{"formula": "NbNO(110)", "sg": "I41md, #109", "case": "d_slab = 7.0 Å", "xc": "DFT-PBE", "valence band maximum below the vacuum level [eV]": 6.30}
{"formula": "Al4BiAs2Sb(11-20)", "sg": "R3m, #160", "case": "d_slab = 10.7 Å", "xc": "rev-vdW-DF2", "valence band maximum below the vacuum level [eV]": 4.87}
{"formula": "SnGeTe2", "sg": "P4/mmm", "case": "(110) surface, 12.2 Å film", "xc": "DFT (LDA)", "valence band maximum below the vacuum level [eV]": 4.35}
{"formula": "wurtzite ZnSe(11-20)", "case": "d_slab = 6.1 Å", "xc": "DFT-PBE", "valence band maximum below the vacuum level [eV]": 5.93, "measured": "ZnSe (F-43m): ionisation energy = 6.82 eV (vacuum-cleaved surface)"}
{"formula": "YNbO4 (yttrium niobium oxide)", "sg": "P2/c, #13", "case": "(010) facet, d_slab = 10.8 Å", "xc": "DFT-PBEsol", "valence band maximum below the vacuum level [eV]": 7.06}
{"formula": "H2MnO2", "case": "nanosheet", "xc": "DFT-PBEsol", "valence band maximum below the vacuum level [eV]": 1.72}
{"formula": "InAlS3 (indium aluminum sulfide)", "sg": "R-3, #148", "case": "(10-10) facet, d_slab = 5.5 Å", "xc": "PBE+D3", "valence band maximum below the vacuum level [eV]": 6.38}
{"formula": "Ge3C(11-20)", "sg": "P3m1, #156", "case": "d_slab = 7.2 Å", "xc": "DFT-PBEsol", "valence band maximum below the vacuum level [eV]": 4.44}
{"formula": "Ga3Te2Se", "sg": "Cm, #8", "case": "nanosheet, 2-layer", "xc": "PBE+D3(BJ)", "remark": "doubtful", "valence band maximum below the vacuum level [eV]": 4.89}
{"formula": "Bi3SbSeTe5", "sg": "Cm, #8", "case": "nanosheet, 3-layer", "xc": "r2SCAN+D3(BJ)", "remark": "doubtful", "valence band maximum below the vacuum level [eV]": 4.70}
{"formula": "rhombohedral MoS2", "case": "nanosheet, 5-layer", "xc": "DFT (LDA)", "remark": "doubtful", "valence band maximum below the vacuum level [eV]": 5.39, "measured": "MoS2 (2H monolayer, P63/mmc): ionisation energy = 6.02 eV (monolayer, UPS)"}
{"formula": "Ga2AlBAs4", "sg": "P3m1", "case": "(11-20) surface, 9.6 Å film", "xc": "DFT (r2SCAN)", "valence band maximum below the vacuum level [eV]": 5.22}
{"formula": "SnGeO4(110)", "sg": "I41md, #109", "case": "d_slab = 6.9 Å", "xc": "DFT (LDA)", "valence band maximum below the vacuum level [eV]": 8.36}
{"formula": "CdSe", "case": "(10-10) film, about 15 Å thick, with Te for the outermost Se", "xc": "DFT-PBEsol", "valence band maximum below the vacuum level [eV]": 5.12}
{"formula": "wurtzite InN(10-10)", "case": "d_slab = 9.2 Å", "xc": "DFT-PBEsol", "valence band maximum below the vacuum level [eV]": 5.15}
{"formula": "In2Ga2PAs3", "sg": "R3m", "case": "(11-20) surface, 8.2 Å film", "xc": "DFT (r2SCAN)", "valence band maximum below the vacuum level [eV]": 5.25}